First-principles data

LDA predicts that cubic BaB6 (Pm-3m) has a formation enthalpy of -0.5 eV per atom. As measured, it has a formation enthalpy of -79.6 kcal/mol (298 K). rVV10 gives D024 HfPd3 a formation enthalpy of -0.8 eV per atom. As measured, it has a formation enthalpy of -354 kJ/mol, or -0.917 eV per atom. rVV10 predicts that ferroelectric SrBi2Nb2O9 has a formation enthalpy of -2.5 eV per atom. PBE0 predicts that rock-salt CoO (Fm-3m) has a formation enthalpy of -1.5 eV per atom. Measurements on it find a formation enthalpy of -239.3 kJ/mol (cubic, 298 K). r²SCAN predicts that orthorhombic BaV2O5(SeO3) (Pnma) has a formation enthalpy of -2.3 eV per atom. optB88-vdW gives cubic spinel CdIn2O4 a formation enthalpy of -1.6 eV per atom. vdW-DF-cx predicts that rock-salt MgS (Fm-3m) has a formation enthalpy of -1.6 eV per atom. As measured, it has a formation enthalpy of -351.6 kJ/mol, or -1.822 eV/atom (298 K). PBE gives spinel ZnCr2S4 (Fd-3m) a formation enthalpy of -0.8 eV per atom.